DFT results

Mg3Lu4Al (space group P4/mmm), +1.2% biaxial strain in the (001) plane; HSE06; calculated band-gap energy: 0.0 eV
rhombohedral TmCsS2 (space group R-3m, No. 166), biaxial ε_∥ = +1%, (0001) plane; PBEsol; magnetic moment: 0.5 Bohr magnetons per atom
orthorhombic GaRu (space group Immm, No. 71); optB88-vdW; electronic density of states near the Fermi level (within about 0.2 eV): 0.791 states/eV per atom; Fermi velocity averaged over the Fermi surface: 4.069 10⁵ m/s
chalcopyrite cadmium germanium diphosphide; SCAN0; cell volume per atom: 22 A^3/atom; vs measured: volume = 22.15 Å³/atom (diffraction)
RuO4 (space group I-42m); PET-OMat-S+D3(BJ) (machine-learned potential); bulk modulus B_0: 12 GPa
tetragonal V2Ag3LiK2O8 (space group P-4, No. 81); PBEsol; conduction-band effective mass: 0.87 m₀
Fe2CoMn3 (space group P2/m), at 12 GPa; HSE06; magnetic moment: 0.0 Bohr magnetons per atom
orthorhombic NiSrSi2 (space group Cmcm, No. 63); SevenNet-l3i5 (machine-learned potential); cell volume per atom: 18 A^3/atom
rhombohedral Cu3TeO3F3 (space group R3, No. 146); PBEsol+D3(BJ); electronic density of states near the Fermi level (within about 0.2 eV): 0.542 states/eV per atom; near-E_F spin polarization: -77.33 %; max. atomic spin moment m_s: 0.598 μB
triclinic CuS2C2O6F6 (space group P-1, No. 2); PBE0; max. atomic spin moment m_s: 0.789 μB
monoclinic Cu2Cd2MgO5 (space group Cm, No. 8); r2SCAN (remark: not the ground state); cell volume per atom: 13 A^3/atom
tetragonal IrMnCaGe2 (space group I-4m2, No. 119); HSE06; magnetic moment: 0.7 Bohr magnetons per atom
tetragonal Tl2ZnTa (space group P4/mmm, No. 123); r2SCAN; electronic density of states near the Fermi level (within about 0.2 eV): 0.601 states/eV per atom; Fermi velocity averaged over the Fermi surface: 5.290 10⁵ m/s
tetragonal Ru2V2Ti2TaZr (space group P-4m2, No. 115); r2SCAN; electronic density of states near the Fermi level (within about 0.4 eV): 0.737 states/eV per atom; max. atomic spin moment m_s: 2.023 μB
tetragonal PtBaN (space group P4_2/mmc, No. 131), +4.5% shear, axes [100] and [001]; PET-OMAD-S (machine-learned potential); E(ε) − E(0): 3.464 meV atom⁻¹; τ_shear: 1.213 GPa
tetragonal Li2CsCl3 (space group P-4m2, No. 115); r2SCAN-L; calculated minimum direct band gap: 5.868 eV
trigonal GeGaBiSe (space group P3m1, No. 156); BLYP+D3 (remark: doubtful: it relaxed to a cell whose proportions differ from the given one's by over 8%); conduction-band effective mass: 0.18 m₀
Sc6TeO12 (space group R-3), at 8 GPa; TM; optical transition energy (median): 8.402 eV
LiHfIrSi (space group F-43m); PBEsol; bulk modulus B_0: 180 GPa
trigonal Hg3PbSSe3 (space group P3m1, No. 156), biaxial ε_∥ = -1.5%, (0001) plane; vdW-DF; cell volume per atom: 33 A^3/atom
monoclinic ordered In0.8Ga0.2P0.6As0.4 (space group Cm, No. 8); PBEsol (remark: doubtful: the gap is so narrow that the bands may be inverted); hole effective mass (harmonic mean over directions): 0.060 m₀
DyCu2Ga2 (space group I4/mmm); r2SCAN (remark: doubtful: the cells may be in different spin or electronic states, so their differences needn't come from the stated change); electronic density of states near the Fermi level (within about 0.2 eV): 1.127 states/eV per atom; near-E_F spin polarization: -63.11 %
orthorhombic Sn2MnSrO7 (space group Ama2, No. 40); PBE+U; a-axis length: 7.174 Å; b-axis length: 18.59 Å; unit-cell parameter c: 5.356 Å
tetragonal In3Nb4 (space group I4/mmm, No. 139); PET-OMat-S (machine-learned potential); G_VRH: 42.70 GPa; polycrystalline Young's modulus (Hill): 113.4 GPa; C11: 158.8 GPa; C12: 116.5 GPa; C13: 73.95 GPa; C33: 152.4 GPa